DFT results

r²SCAN+rVV10 gives monoclinic tellurium disulfide (C2, monoclinic) a mean atomic volume of 27.0 Å^3/atom.

r²SCAN gives triclinic La2MoO6 (P-1, triclinic) a mean atomic volume of 14.7 Å^3/atom. In experiments on La2MoO6 (I-42m), the volume is 14.85 Å³/atom (diffraction).